Relaxed structures from a DFT study of interstitial Ti in AlF3 (R-3c)

They can include metastable forms and reference structures, such as a clean host or a free molecule. Learned potentials proposed many of the starting structures, and made any amorphous part.

A periodic cell (Al16F48Ti, charge -2, net moment 2 μB), relaxed in HSE06 with forces of up to 0.25 eV/Å left:
65
Lattice="-4.884 -8.4593 0 -9.768 0 0 -4.884 -2.8198 -8.323" pbc="T T T"
F -8.807 -3.989 -7.615
F -6.286 -3.079 -7.473
F -9.375 -9.664 -7.352
F -14.21 -9.926 -7.304
F -11.257 -8.015 -7.262
F -13.628 -7.383 -7.289
F -11.856 -5.568 -7.318
F -13.634 -3.741 -7.34
F -11.205 -3.125 -7.301
F -16.033 -8.242 -7.213
F -8.888 -7.173 -7.038
Al -7.344 -5.904 -6.299
Al -12.253 -4.158 -6.285
Al -14.589 -8.526 -6.24
Al -9.857 -8.352 -6.2
F -6.018 -4.854 -5.35
F -13.162 -8.797 -5.275
F -8.627 -5.148 -5.333
F -12.656 -2.762 -5.26
F -15.658 -9.499 -5.174
F -10.842 -9.508 -5.232
F -8.507 -8.945 -5.217
F -14.715 -7.112 -5.158
F -13.269 -5.182 -5.249
F -10.909 -4.536 -5.204
F -7.89 -2.762 -5.176
F -10.324 -7.051 -5.052
F -7.224 -7.077 -5.115
Al -7.379 -9.812 -4.21
Al -9.848 -5.556 -4.163
Al -4.914 -5.606 -4.221
Al -7.425 -1.474 -4.221
F -4.582 -4.132 -3.258
F -11.915 -8.424 -3.165
F -11.271 -5.913 -3.161
F -9.419 -4.123 -3.209
F -11.275 -2.421 -3.221
F -3.956 -1.692 -3.187
F -6.974 -8.461 -3.077
F -8.785 -6.572 -3.108
F -13.653 -6.542 -3.066
F -6.29 -5.923 -3.118
F -6.416 -2.466 -3.145
F -8.842 -1.693 -3.083
Al -4.992 -2.762 -2.165
Al -12.216 -6.984 -2.115
Al -7.336 -6.964 -2.145
Al -9.886 -2.812 -2.063
F -3.607 -3.061 -1.196
F -5.453 -1.333 -1.181
F -8.347 -8.063 -1.111
F -10.833 -7.472 -1.106
F -5.874 -7.268 -1.133
F -12.484 -5.53 -1.055
F -5.94 -3.82 -1.062
F -8.364 -3.103 -1.056
F -10.129 -1.151 -1.143
F -13.217 -7.967 -1.028
F -7.617 -5.6 -1.049
F -9.983 -5.246 -1.022
Al -11.259 -4.341 -0.374
Ti -2.184 -1.889 -0.254
Al -9.806 -8.458 -0.061
Al -4.868 -8.245 -0.004
Al -7.361 -4.171 -0.031
